Computed values

Formula	Symmetry	System	Method	Remark	Result	lab value
NbTaO4	I-4m2	-	r2SCAN	doubtful: it includes the strain energy of another functional's geometry	formation enthalpy -2.80 eV atom⁻¹	-
Ti3V2N5	No. 166	uniaxial strain ∥ [0001]: +3%	PBEsol	-	density of states N(E) averaged over approximately EF ± 0.2 eV 0.511 states/eV per atom; uniaxial normal stress (compression negative) 12.35 GPa	-
Ba4Fe2In2O9	Fmmm	-	r2SCAN	-	maximum spin magnetic moment on a single atom 3.470 Bohr magnetons	-
Pd4Ni2Si3	No. 38	-	PET-OMat-S (machine-learned potential)	-	mean atomic volume 13.3 Å³ per atom	-
La3GaBr3	No. 221	-	PBE	-	density of states N(E) averaged over approximately EF ± 0.2 eV 0.312 states/eV per atom	-
CuAuZn2Ge2	No. 160	-	PBE	-	density of states N(E) averaged over approximately EF ± 0.2 eV 0.320 states/eV per atom	-
Sr2Mn2CuO5	No. 12	-	r2SCAN	-	net magnetic moment μ 0.00 μ_B/atom	-
NbVP2	No. 44	-	PBE	-	lattice parameter a 3.244 Å; b 3.287 Å; c lattice constant 11.05 Å; mass density 5.798 g/cm³; mean nearest-neighbour distance 2.448 Å; shortest V nearest-neighbour distance 2.412 Å	-
zirconium orthosilicate (ZrSiO4)	No. 8	-	PBEsol	-	average electron effective mass 0.67 mₑ	-
GaInBN3	Amm2	-	rVV10	-	mass density 5.006 g/cm³; mean nearest-neighbour distance 1.699 Å; lattice parameter a 6.205 Å; b 2.997 Å; c lattice constant 16.93 Å; mean distance d_avg of the 3 nearest atoms from the In site 2.056 Å	-
NaCl-type yttrium monoarsenide	-	-	r2SCAN	-	mean atomic volume 24.7 Å³ per atom	volume 24.21 Å³/atom (diffraction)
iridium dioxide (IrO2)	No. 136	+1% (110) biaxial strain	MACE-MPA-0 (machine-learned potential)	without LO-TO splitting	top zone-centre optical mode 653 1/cm	unstrained IrO2 (rutile, P42/mnm): highest zone-centre phonon 752 cm⁻¹ (A1g, highest of Raman-active modes only, Raman scattering)
Ge4Se3Te	P4mm	-	LDA	-	formation enthalpy -0.16 eV atom⁻¹	-
Y2ScIn3N6	No. 5	uniaxial strain ∥ [001]: +1.6%	r2SCAN	-	calculated smallest direct gap 1.724 eV	-
orthorhombic lanthanum orthotantalate	-	+1.5% (001) biaxial strain	HSE06@PBE	-	calculated smallest direct gap 5.235 eV	-
MgSnO2	P4mm	-	r²SCAN+rVV10	doubtful: it includes the strain energy of another functional's geometry	formation enthalpy -1.97 eV atom⁻¹	-
WMoSe2Te2	No. 8	uniaxially strained by +2.4% along [010], zero transverse strain	rev-vdW-DF2	-	hole effective mass mh* harmonically averaged over directions 1.296 mₑ; energy difference ΔE with respect to the unstrained lattice 5.712 meV atom⁻¹; uniaxial normal stress (compression negative) 3.307 GPa	-
rock-salt terbium mononitride	-	uniaxially strained by +1.6% along [111], zero transverse strain	PBE	doubtful	density of states N(E) averaged over approximately EF ± 0.2 eV 1.024 states/eV per atom; electron spin polarization in an energy window around EF -93.54 %	-
PbCdTe2	I4/mcm	-	SevenNet-0 (machine-learned potential)	-	formation enthalpy -0.31 eV atom⁻¹	-
MoCoNi2	No. 47	at the lattice parameters of MnCoNi2	rev-vdW-DF2	-	net magnetic moment μ 0.00 μ_B/atom	-
VFeBi	F-43m	-	PBEsol	-	bulk modulus 157 GPa	-
CaMg2I6	-	sheet	PBEsol	-	EA 2.85 eV	-
FeCoSi4	No. 64	-	PBE	-	maximum spin magnetic moment on a single atom 0.000 Bohr magnetons	-
Sc3InAl2N6	No. 8	-1.5% (001) biaxial strain	r²SCAN+D3(BJ)	-	calculated smallest direct gap 1.635 eV	-